Computed values

According to HSEsol, rutile-type SiO2 has a calculated width of the largest electronic gap close to E_F of 7.957 eV and a calculated energy gap between occupied and unoccupied states of 7.957 eV. As measured, it has an optical gap of 8.75 eV (single crystal, 290 K, optical absorption threshold).

According to DD-r2SCANH, K3Ag3Sb2 (R-3m) has a calculated width of the largest electronic gap close to E_F of 2.016 eV and a calculated energy gap between occupied and unoccupied states of 2.016 eV.

At the r2SCAN0 level, CdSnPSb (I212121) shows a calculated width of the largest electronic gap close to E_F of 1.232 eV and a calculated energy gap between occupied and unoccupied states of 1.232 eV.

At the r2SCAN meta-GGA level, corundum-type In2O3 (R-3c) shows a calculated width of the largest electronic gap close to E_F of 1.765 eV and a calculated energy gap between occupied and unoccupied states of 1.765 eV. Experiment gives In2O3 (R-3c) an optical gap of 3.7 eV (corundum (α)).

At the HSE06 hybrid DFT level, a neutral missing Cs atom in CsPbI3 (Cmcm) (30-atom cell) (remark: doubtful: a missing or small moment may come from starting with too little spin, or none) shows a calculated width of the largest electronic gap close to E_F of 2.906 eV and a calculated energy gap between occupied and unoccupied states of 0.000 eV.

At the HISS level, a neutral missing Sb atom (site 2 of 2) in CsRbLi4Sb2 (Pmm2) (32-atom cell) (remark: doubtful: the k-mesh, or the interpolation on it, may be too coarse) shows a calculated width of the largest electronic gap close to E_F of 0.444 eV and a calculated energy gap between occupied and unoccupied states of 0.444 eV.

At the HSE06+D3(BJ) level, As substituting for Mo in ZrMo2O8 (P-3m1) (25% As) shows a calculated width of the largest electronic gap close to E_F of 2.893 eV, a calculated energy gap between occupied and unoccupied states of 1.344 eV, a total magnetization of the cell of 1 μB and a maximum atom-resolved spin moment of 0.689 μB.

At the r2SCAN meta-GGA level, a neutral missing Cd atom (site 6 of 6) in Cd6SSe2Te3 (Cm) (36-atom cell) shows a calculated width of the largest electronic gap close to E_F of 1.064 eV and a calculated energy gap between occupied and unoccupied states of 0.000 eV.

At the r2SCAN meta-GGA level, Cd6S5Se (P1) shows a calculated width of the largest electronic gap close to E_F of 1.433 eV and a calculated energy gap between occupied and unoccupied states of 1.433 eV.

According to r2SCAN0, cubic MgO2 has a calculated width of the largest electronic gap close to E_F of 7.924 eV and a calculated energy gap between occupied and unoccupied states of 7.924 eV. Experimentally, MgO2 (Pa-3) has an optical gap of 4.41 eV (nanostructure, UV-Vis absorption).

At the HSE06 hybrid DFT level, Al substituting for Sn (next to 2 S and 4 Se) in Pb5Sn3SSe7 (Pm) (1 in 6) shows a calculated width of the largest electronic gap close to E_F of 0.544 eV and a calculated energy gap between occupied and unoccupied states of 0.000 eV.

According to r2SCAN meta-GGA, Cd substituting for Pb (site 2 of 2) in Pb3O4 (Pbam) (1 in 12) has a calculated width of the largest electronic gap close to E_F of 1.505 eV and a calculated energy gap between occupied and unoccupied states of 1.505 eV. In the lab, undoped Pb3O4 (red lead, P42/mbc) shows a band gap of 2.14 eV.

According to evGW@r2SCAN, NaBa4B3N6 (Im-3m) has a calculated width of the largest electronic gap close to E_F of 3.655 eV and a calculated energy gap between occupied and unoccupied states of 3.655 eV.

At the GW (G0W0@HSE06) level, Ga2SSe2 (Cc) shows a calculated width of the largest electronic gap close to E_F of 3.065 eV and a calculated energy gap between occupied and unoccupied states of 3.065 eV.

According to HSE06 hybrid DFT, a substitutional In impurity at the Hf site (site 2 of 2) in Hf3ZrO8 (I-42m) (1 in 12) has a calculated width of the largest electronic gap close to E_F of 5.816 eV and a calculated energy gap between occupied and unoccupied states of 0.000 eV.

According to DFT (PBEsol), a substitutional Al impurity at the Be site in BeCd2SeTe2 (I-4m2) (1 in 5) has a calculated width of the largest electronic gap close to E_F of 0.861 eV and a calculated energy gap between occupied and unoccupied states of 0.000 eV.

According to HISS, SrInClBr2 (P21/m) has a calculated width of the largest electronic gap close to E_F of 3.977 eV and a calculated energy gap between occupied and unoccupied states of 3.977 eV.

At the HSE06 hybrid DFT level, Zn3Mo2O9 (P21/m) shows a calculated width of the largest electronic gap close to E_F of 4.800 eV and a calculated energy gap between occupied and unoccupied states of 4.800 eV.

According to DFT-LDA, GeSb4S7 (P-3m1) has a calculated width of the largest electronic gap close to E_F of 0.369 eV and a calculated energy gap between occupied and unoccupied states of 0.369 eV.

At the MGGAC level, K2PdF6 (P-3m1) shows a calculated width of the largest electronic gap close to E_F of 2.983 eV and a calculated energy gap between occupied and unoccupied states of 2.983 eV.

At the HSE06 hybrid DFT level, Cd2Zn5Te7 (R3m) shows a calculated width of the largest electronic gap close to E_F of 1.796 eV and a calculated energy gap between occupied and unoccupied states of 1.796 eV.

At the vdW-DF2 level, a neutral N vacancy (site 1 of 3) in In3Ga2N5 (Imm2) (30-atom cell) shows a calculated width of the largest electronic gap close to E_F of 1.264 eV and a calculated energy gap between occupied and unoccupied states of 0.000 eV.

According to HSEsol, haydeeite (MgH6Cu3O6Cl2) has a calculated width of the largest electronic gap close to E_F of 3.643 eV, a calculated energy gap between occupied and unoccupied states of 3.643 eV and a maximum atom-resolved spin moment of 0.760 μB.

According to MS0, a substitutional Nb impurity at the Ta site (site 2 of 2) in SrTa4O11 (P6322) (1 in 8) has a calculated width of the largest electronic gap close to E_F of 3.750 eV and a calculated energy gap between occupied and unoccupied states of 3.750 eV.

According to DSH, a substitutional Sr impurity at the Rb site (12-fold site) in Rb3CrH6 (Fm-3m) (1 in 12) (remark: doubtful: the k-mesh, or the interpolation on it, may be too coarse) has a calculated width of the largest electronic gap close to E_F of 4.577 eV.

At the HSE06 hybrid DFT level, a substitutional Pt impurity at the Ge site in chalcopyrite ZnGeP2 (I-42d) (1 in 8) shows a calculated width of the largest electronic gap close to E_F of 0.861 eV and a calculated energy gap between occupied and unoccupied states of 0.000 eV. Experimentally, undoped ZnGeP2 (I-42d) has a band gap of 2.0 eV (single crystal, absorption edge and electroreflectance).

According to HSE06 hybrid DFT, HfSnO4 (Pmmm) has a calculated width of the largest electronic gap close to E_F of 3.756 eV and a calculated energy gap between occupied and unoccupied states of 3.756 eV.

At the DD-PBE0 level, a substitutional In impurity at the Sn site in Sr2ZrSnO6 (P21/c) (1 in 4) shows a calculated width of the largest electronic gap close to E_F of 5.361 eV, a calculated energy gap between occupied and unoccupied states of 0.000 eV, a total magnetization of the cell of 1 μB and a maximum atom-resolved spin moment of 0.153 μB.

At the HSE06+D3(BJ) level, a substitutional As impurity at the Te site in W2Se3Te (P2/m) (1 in 4) (remark: doubtful) shows a calculated width of the largest electronic gap close to E_F of 0.955 eV, a total magnetization of the cell of 0.254 μB and a maximum atom-resolved spin moment of 0.051 μB.

According to HSE06 hybrid DFT, a substitutional Al impurity at the Cd site (site 1 of 5) in Cd5SSe4 (Cm) (1 in 15) has a calculated width of the largest electronic gap close to E_F of 1.501 eV and a calculated energy gap between occupied and unoccupied states of 0.000 eV.

According to r2SCAN meta-GGA, a neutral missing Mo atom (site 2 of 2) in MoNCl3 (P-1) (40-atom cell) has a calculated width of the largest electronic gap close to E_F of 1.018 eV and a calculated energy gap between occupied and unoccupied states of 1.018 eV.

According to DFT (PBEsol), a substitutional Pb impurity at the Ca site in CaAl2O4 (P21/m) (1 in 4) has a calculated width of the largest electronic gap close to E_F of 3.971 eV and a calculated energy gap between occupied and unoccupied states of 3.971 eV.